DFT results

At the SCAN level, W$_{4}$Ta [R$\bar{3}$m, rhombohedral] shows an average volume per atom of 15.8 Å³/atom.
According to GFN1-xTB (tight binding), Ru [Fm$\bar{3}$m, cubic] has an average volume per atom of 14.0 Å³/atom. As measured, Ru (P63/mmc) has a volume of 13.55 Å³/atom (diffraction).
According to PET-OMAD-S (machine-learned potential), T′-La$_{2}$CuO$_{4}$ (+0.5% uniaxial strain along [100]) has an average volume per atom of 14.2 Å³/atom. In experiments on unstrained La2CuO4 (Cmce), the volume is 13.63 Å³/atom (diffraction).
According to GGA-PBEsol, Ga$_{3}$NPSb [P3m1, trigonal] has an average volume per atom of 19.5 Å³/atom.
At the PET-OMat-S (machine-learned potential) level, CoPt$_{3}$Si$_{4}$ [Pm, monoclinic] shows an average volume per atom of 14.4 Å³/atom.
According to PET-MAD-S 1.6 (machine-learned potential), ordered GaP$_{0.5}$As$_{0.5}$ [P$\bar{4}$m2, tetragonal] has an average volume per atom of 21.5 Å³/atom.
At the PET-OMat-S (machine-learned potential) level, ordered W$_{0.6}$Mo$_{0.4}$N [Amm2, orthorhombic] (+1.6% biaxial strain in the (100) plane) shows an average volume per atom of 10.5 Å³/atom.
According to GGA-PBE, Pb$_{3}$CdSe$_{4}$ [R$\bar{3}$m, rhombohedral] has an average volume per atom of 28.3 Å³/atom.
At the MS2 level, rock-salt GeS shows an average volume per atom of 19.5 Å³/atom. Experimentally, GeS (Pnma) has a volume of 20.54 Å³/atom (diffraction).
According to r2SCAN meta-GGA, Hf$_{3}$Zr$_{3}$Al$_{6}$C$_{10}$ [P3m1, trigonal] (+4.5% biaxial strain in the (11-20) plane) has an average volume per atom of 12.9 Å³/atom.
According to LAK, Hf2WSiO8 [I-4m2] has an average volume per atom of 11.9 Å³/atom.
At the rev-vdW-DF2 level, InSe [I4/mcm] shows an average volume per atom of 28.2 Å³/atom.